1. WPd3 (P63/mmc), on the lattice of WRh3: DFT-r2SCAN min. optical phonon freq. at Γ (imag. as negative) 97.35 cm⁻¹
2. tetragonal CdAg5 (No. 123): DFT-r2SCAN volume per atom 17.8 Å^3/atom
3. monoclinic BaSrCu4O6 (No. 12): MACE-MPA-0 (machine-learned potential) volume per atom 14.7 Å^3/atom
4. MgCdGe2P3As (P1), +3% uniaxial strain along [010]: DFT-PBEsol calculated band gap 0.93 eV
5. trigonal Hf2Zr2S3Se5 (No. 156), -1.5% biaxial strain parallel to (0001): rVV10 volume per atom 24.2 Å^3/atom
6. monoclinic CsTlLi2Sn2S4 (No. 8): DFT (LDA) (remark: doubtful: it includes the strain energy of another functional's geometry) E_f -0.86 eV per atom
7. orthorhombic Sc3GeTe2 (No. 71): DFT-HSE06 bulk modulus 71 GPa
8. orthorhombic Pb2SeTe (No. 26): DFT-HSE06 calculated band gap 1.39 eV; vs measured: PbSe0.5Te0.5 (alloy, Fm-3m): band gap = 0.3 eV (300 K, optical gap)
9. orthorhombic BaIn2 (No. 74): rev-vdW-DF2 DOS within ~0.2 eV of EF 0.229 states/eV per atom
10. orthorhombic Ta2NbAu6Ga3 (No. 65): HSE03 volume per atom 17.1 Å^3/atom
11. perovskite Ti3AlC: LAK volume per atom 14.8 Å^3/atom
12. antiperovskite Ca3SnO (No. 221), +0.75% biaxial strain parallel to (110): DFT-r2SCAN (remark: doubtful: the gap is so narrow that the bands may be crossed or inverted) calculated minimum direct band gap 0.133 eV
13. rhombohedral Ge5Si3 (No. 160), ε = +2.4% along [11-20], all other strain components zero: DFT-HSE06 calculated minimum direct band gap 1.044 eV, E_strain 6.485 meV/atom, tension-positive uniaxial stress 3.892 GPa
14. tetragonal SrCaO2 (No. 123), at 8 gigapascals: HSE06+BSE refractive index n at 589 nm with electron-hole interaction 2.043
15. monoclinic BaGeAs2O8 (No. 12), +1% biaxial strain parallel to (001): DFT-r2SCAN E_strain 1.683 meV/atom, average in-plane stress (σxx + σyy)/2 (tensile > 0) 1.897 GPa
16. tetragonal Cd2PbS2Te (No. 119): AK13 (remark: doubtful) hole effective mass (harmonic mean over directions) 2.213 m₀
17. tetragonal Ag2AuTlTiSe4 (No. 111): DFT-r2SCAN electron effective mass m* 1.05 m₀
18. orthorhombic V5Ag (No. 65): vdW-DF DOS within ~0.2 eV of EF 1.024 states/eV per atom
19. AgGaSTe (I212121): HISS volume per atom 25.7 Å^3/atom
20. monoclinic MgCdHgZnO4 (No. 8): SCAN (remark: doubtful: it includes the strain energy of another functional's geometry) E_f -1.48 eV per atom
21. KAgB2O4 (Cm): MACE-MPA-0 (machine-learned potential) Hill-averaged shear modulus GH 12.69 GPa, E_VRH 34.24 GPa, maximum phonon frequency at Γ (simulation cell) 1120 cm⁻¹, ν_VRH 0.349, isotropic aggregate VP 4.291 km s⁻¹, isotropic aggregate VS 2.065 km s⁻¹
22. SrHg2Ge2 (I4/mmm): PBEsol+D3(BJ) (remark: doubtful: it includes the strain energy of another functional's geometry) E_f -0.31 eV per atom
23. Al4GeHfO10 (Amm2), at 2.5 GPa: DFT-HSE06 (remark: without LO-TO splitting) highest phonon wavenumber at q = 0 (without LO–TO splitting) 913 cm⁻¹
24. cubic MgPb3O4 (No. 215): DFT-PBEsol E_f -1.25 eV per atom
25. trigonal In4NAs3 (No. 156), at 1.5 gigapascals: DFT-HSE06 DOS within ~0.2 eV of EF 0.051 states/eV per atom
26. SrCaNCl (P63mc): DFT-PBEsol Hill-averaged shear modulus GH 34.62 GPa, E_VRH 86.62 GPa, stiffness matrix element C11 112.2 GPa, stiffness matrix element C12 37.39 GPa, stiffness matrix element C13 28.36 GPa
27. SrRhGe3 (I4mm), at 2.5 GPa: r2SCAN+SOC volume per atom 19.6 Å^3/atom
28. tetragonal Ni2AuSi (No. 123): DFT-r2SCAN density ρ 11.44 g/cc, average nearest-neighbor distance 2.574 Å, unit-cell parameter a 3.761 Å, c-axis length 3.516 Å, avg. NN distance at the Si site (12 neighbors) 2.602 Å
29. tetragonal LuNiSiN (No. 129): DFT-PBEsol volume per atom 12.8 Å^3/atom
30. orthorhombic Pb4SeS2Te (No. 65): DFT-HSE06 volume per atom 29.4 Å^3/atom
31. GeSi3 (I-42d), +3% uniaxial strain along [100]: LMBJ calculated band gap 0.97 eV
32. orthorhombic CdMg3Se4 (No. 25): AM05 volume per atom 27.4 Å^3/atom